Calculated properties

| compound | space group | case | functional | result | experiment |
|---|---|---|---|---|---|
| LiMgAlH6 | P321, #150 | - | r2SCAN+rVV10 | E_form -0.26 eV atom⁻¹ | formation enthalpy -186.4 kJ/mol |
| palmierite-type Ba3Nb2O8 | - | compare: mixture | LDA | DFT-LDA atomic volume 16.36 A^3/atom; LDA formation energy -3.189 eV atom⁻¹ | volume 17.29 Å³/atom (diffraction) |
| SmCrO3 | Pnma, #62 | - | r2SCAN+U | density ρ 7.34 g/cm^3; decomposition energy ΔE_d (compound minus competing phases) -99 meV/atom | density 7.352 g/cm³ (perovskite, from unit-cell volume) |
| (100)-oriented V3Te surface | Pm-3n, #223 | - | r²SCAN | E_surf 1.95 J/m² | - |
| beta-Ga2O3 | C2/m, #12 | - | r²SCAN | energy separation to the next conduction band at the CBM 3.38 eV; closest approach in energy of the top valence band to the next lower band around the VBM 0.18 eV; effective hole mass m_h* along the direction of smallest mass 2.41 mₑ; largest principal effective mass of holes 6.34 mₑ; absolute VBM offset between spin channels 0.00 eV; VB1–VB2 splitting at the VBM 0.52 eV | - |
| La2Sn2O7 pyrochlore | - | - | HSE | atomic volume 13.9 A^3/atom | - |
| CaPd5 | P6/mmm, #191 | - | r²SCAN | shear elastic modulus 53 GPa; elastic modulus (E) 139 GPa | - |
| (0001)-oriented Pb4As3 surface | R-3m, #166 | - | r2SCAN+rVV10 | work function 4.21 eV | - |